DFT results

Calculations on EuCd2Sb2 [P-3m1] (at 6 GPa) with LDA+U yield a largest spin moment on one atom of 6.753 μB.
With PBEsol, we obtain for ordered AlAs0.75Sb0.25 [Cm, monoclinic] (+0.5% biaxial strain in the (010) plane) a hole mass (harmonic mean over directions) of 0.204 m_e.
With r2SCAN, we obtain for Ti4MoAl3 [Cm, monoclinic] (-2% biaxial strain in the (100) plane) a longest distance from Ti to its first shell of neighbours of 3.052 Å and a strain normal to the (100) plane of 2.095 %.
Calculations on TaPbSe2 [P-6m2] with PBE yield a formation energy of -0.66 eV per atom.
With LAK, we obtain for SnTi2N2O [I4mm, tetragonal] (remark: doubtful: it includes the strain energy of another functional's geometry) a formation energy of -1.26 eV per atom.
Calculations on LuGaYN3 [Imm2] with RPBE yield a volume of 13.1 Å³ per atom.
Calculations on ScNO4 [I41/amd, tetragonal] with PBEsol yield a hole mass (harmonic mean over directions) of 2.396 m_e, a shear modulus (Hill average) of 62.93 GPa, a Young's modulus (Hill average) of 163.0 GPa, an elastic constant C11 of 191.1 GPa and an elastic constant C12 of 36.79 GPa.
With PBE, we obtain for Ti4CN3 [Cmmm, orthorhombic] (+3.6% uniaxial strain along [001], other dimensions held) a calculated band gap of 0.00 eV.
Calculations on Sc2MnS4Cl2 [I4/mmm, tetragonal] (+0.75% shear strain between [110] and [001]) with PBE yield a density of states within about 0.2 eV of the Fermi level of 0.529 states/eV per atom, a largest spin moment on one atom of 3.281 μB, an energy relative to the unstrained cell of 0.027 meV/atom and a shear stress of 0.059 GPa.
Calculations on HfTiO4 [C2/m] with SevenNet-0 (machine-learned potential) yield a volume of 13.1 Å³ per atom.
Calculations on MgCdPb2O4 [P4mm, tetragonal] with r2SCAN (remark: doubtful) yield a hole mass (harmonic mean over directions) of 0.961 m_e.
Calculations on Zr2Co3Ga [P63/mmc, hexagonal] with PBE yield a largest spin moment on one atom of 0.000 μB.
Calculations on LiRhSc2 [Fm-3m, cubic] with SevenNet-0 (machine-learned potential) yield a volume of 17.8 Å³ per atom.
Calculations on PtNi4Zn5 [C2/m, monoclinic] (+3% uniaxial strain along [100]) with PBE yield a uniaxial stress, positive in tension of 3.299 GPa.
With PBE0@PBE, we obtain for GeSn3S5Se3 [Pm] a calculated band gap of 1.77 eV.
With r2SCAN, we obtain for Pt5PdGe2Si [Amm2, orthorhombic] a density of states within about 0.2 eV of the Fermi level of 0.199 states/eV per atom.
With SevenNet-l3i5 (machine-learned potential), we obtain for YSc4InN6 [C2, monoclinic] a formation energy of -1.51 eV per atom.
Calculations on MgZnO2 [P3m1] (+1% biaxial strain in the (0001) plane) with PBEsol (remark: without LO-TO splitting) yield a highest zone-center phonon frequency of 526 cm⁻¹.
Calculations on ZrPtS4 [P2/m, monoclinic] with TASK yield a mean electron effective mass of 0.47 electron masses.
With MACE-MPA-0 (machine-learned potential), we obtain for ordered Mg0.6Zn0.4O [R-3m, rhombohedral] a formation energy of -2.27 eV per atom.
With PBEsol, we obtain for Al3BN4 [P-43m, cubic] (+3.6% biaxial strain in the (001) plane) a static dielectric constant of 10.6.
With PBE0@PBE, we obtain for Lu3AsSe3 [R3m, rhombohedral] a calculated smallest direct gap of 2.159 eV.
Calculations on BaCu2As2 [I4/mmm, tetragonal] with r2SCAN yield a density of states at the Fermi level of 0.480 states/eV per atom.
Calculations on CrVO3 [R3c, rhombohedral] with PET-OMat-S (machine-learned potential) yield a volume of 10.5 Å³ per atom.
With LDA, we obtain for TaTi3Si4 [Pmmm, orthorhombic] a formation energy of -0.54 eV per atom.
With PBEsol, we obtain for a sheet of GaSe (-0.8% uniaxial strain along a shortest lattice vector) an ionization potential of 5.89 eV.
Calculations on orthorhombic SiSe2 [Ibam] with r2SCAN+D3(BJ) (remark: without LO-TO splitting) yield a highest zone-center phonon frequency of 508 cm⁻¹. In experiments on it, the highest zone-centre phonon is 515 cm⁻¹ (bulk chain structure of edge-sharing tetrahedra, Raman).
With GW (G₀W₀@PBE), we obtain for NaBiHf2O6 [P4/mmm, tetragonal] (at 20 GPa) a calculated smallest direct gap of 3.864 eV.
With EAM (force field), we obtain for Ni2Co5Pt3 [P3m1, trigonal] an elastic constant C44 of 59.70 GPa, a Poisson's ratio (Hill average) of 0.360, a longitudinal speed of sound in a polycrystal of 4.477 km/s, a transverse speed of sound in a polycrystal of 2.093 km/s and an elastic Debye temperature of 302.6 K.
Calculations on Rb2TaNbO6 [Fm-3m] with PBEsol yield a mean electron effective mass of 0.38 electron masses.
With PBE, we obtain for Y2InAs3 [P-6m2, hexagonal] (on the lattice of Y2GaAs3) a density of states within about 0.2 eV of the Fermi level of 0.204 states/eV per atom.
Calculations on stannite CuZn2InSe4 (at 1.5 GPa) with PBE yield a volume of 23.9 Å³ per atom.